PBE+D3(BJ) run on GaNbSe4 (P2/m), -0.8% equibiaxial strain in (100) finished: atomic volume = 21.9 Å³ per atom
PBE+D3(BJ) run on AlB5P6 (P-6m2) finished: atomic volume = 16.9 Å³ per atom
DFT-LDA run on CoNiCu (P3m1), +0.75% equibiaxial strain in (10-10) finished: atomic volume = 10.4 Å³ per atom
DFT-LDA run on rock-salt SrTe, +1.2% [001] uniaxial strain finished: atomic volume = 35.1 Å³ per atom
DFT (PBEsol) run on monoclinic K2SnCl6 finished: atomic volume = 27.7 Å³ per atom [lab value: K2SnCl6 (P4/mnc): volume 27.61 Å³/atom (diffraction)]
DFT (PBEsol) run on Li2AuSn (F-43m) finished: atomic volume = 16.8 Å³ per atom [lab value: volume 16.68 Å³/atom (diffraction)]
DFT (PBEsol) run on ordered PbHf0.5Ti0.5O3 (Amm2) finished: atomic volume = 13.2 Å³ per atom
MACE-MPA-0 (machine-learned potential) run on LiFeN (P63mc), -1.5% [0001] uniaxial strain (remark: doubtful: it relaxed to a cell whose proportions differ from the given one's by over 8%) finished: atomic volume = 10.3 Å³ per atom